First-principles data

Crystal, Symmetry, Case, experiment, Theory, Theoretical minimum direct band gap [eV]
Ag8GeS6, Pna21, on the r2SCAN structure, band gap = 1.4 eV (single crystal), HSE06, 1.54
Zn2P2S6, "C2/m, monoclinic", -, -, MS2, 3.00
orthorhombic SiP, "Cmc21, orthorhombic", cell and ions relaxed in r2SCAN+rVV10, band gap = 1.71 eV, QSGW, 2.46
BaZnOS, "Cmcm, orthorhombic", with r2SCAN cell and atomic positions, -, evGW0, 4.43